Computed values

## orthorhombic MnW5 in Cmmm
DFT-r2SCAN results
Curie temperature: 510 K
mean field temperature: 642 K
Curie Weiss temperature: 642 K
magnon bandwidth: 292 meV

## Ba2AgGa4Sn3 in P-4m2
DFT-r2SCAN results
mean Bader basin volume (Ba): 28.1 Å³
mean Bader basin volume (Ag): 25.5 Å³
mean Bader basin volume (Ga): 22.5 Å³
mean Bader basin volume (Sn): 30.0 Å³

## CsH3P2O6 in P-1
DFT-r2SCAN results
nearest neighbours (H–O): 1.01 Å
nearest neighbours (P–O): 1.50 Å
nearest neighbours (Cs–O): 3.24 Å

## β-tricadmium tellurate
DFT-r2SCAN results
calculated band gap: 1.39 eV

## orthorhombic La3Pd3Zn in Cmcm
DFT-r2SCAN results
mean Bader charge (La): 1.32 e
mean Bader charge (Pd): -1.24 e
mean Bader charge (Zn): -0.24 e

## monoclinic NaPaS4Tl2 in P2/m
r²SCAN+rVV10 results
electron mass (at 3° from [101]): 1.5 m_e
electron mass (along b): 3.8 m_e
electron mass (at 11° from [10−1]): 7.6 m_e

## orthorhombic GaRh2Sc2 in Immm
DFT-r2SCAN results
elastic constant (C11): 211 GPa
elastic constant (C12): 114 GPa
elastic constant (C13): 109 GPa
elastic constant (C22): 264 GPa
elastic constant (C23): 60.5 GPa
elastic constant (C33): 187 GPa

## orthorhombic As2Rb2Si in Ibam
r²SCAN+rVV10 shifted to the HSE06 gap results
refractive index at long wavelengths: 2.45
electronic permittivity: 6.01
refractive index at 589 nm: 2.77
birefringence at long wavelengths: 0.368
birefringence at 589 nm: 0.564
onset of direct absorption at 1 per μm: 2.26 eV

## orthorhombic ClN3Pr6S4 in Pnma
DFT-r2SCAN results
volume: 23.1 Å³/atom
observed: volume 22.11 Å³/atom (293 K, diffraction)

## Ti8PtCu3 in P4/mmm
DFT-r2SCAN results
plasma frequency: 2.77 eV
rms Fermi velocity: 3.31 ×10⁵ m/s
resistivity times mean free path: 23.1 ×10⁻¹⁶ Ω m²
lowest plasma frequency: 1.81 eV
highest plasma frequency: 3.15 eV
resistivity times mean free path along best axis: 17.8 ×10⁻¹⁶ Ω m²

## cubic triiron silicide in Pm-3m
DFT-r2SCAN results
interband ε2 (3 eV): 11
interband ε2 (5 eV): 8.6

## Ca6CoN5 in P63/mcm
DFT-r2SCAN results
largest spin moment within a sphere: 2.31 μB

## Ba2Ni2Al in C2/c
DFT-r2SCAN results
reflectance (450 nm): 51 %
reflectance (550 nm): 53 %
reflectance (633 nm): 55 %
reflectance (650 nm): 55 %

## tetragonal C2Mn2Sr in I4/mmm
DFT-r2SCAN results
calculated band gap: 0.00 eV

## trigonal La3P2Rh9 in P-3m1
DFT-r2SCAN results
shear modulus: 37.4 GPa
Young's modulus: 104 GPa
Poisson ratio: 0.39
density: 9.59 g/cm³
hydrostatic bulk modulus: 162 GPa
universal anisotropy index: 1.2

## RbAgH2Br4 in I222
r²SCAN+rVV10 results
distance to the next valence band: 0.38 eV